DFT results

trigonal cupric telluride (space group #164); r2SCAN+D4; atomic volume: 23.6 Å3/atom; vs experiment: CuTe (Pmmn): volume 21.37 Å³/atom (diffraction)
triclinic Tl5VO5 (space group #1); r2SCAN+rVV10; E_f: -1.40 eV per atom
hexagonal Sb2Te; r2SCAN; atomic volume: 33.0 Å3/atom
orthorhombic KMgI3 (space group #62); HSE06; calculated smallest direct gap: 4.26 eV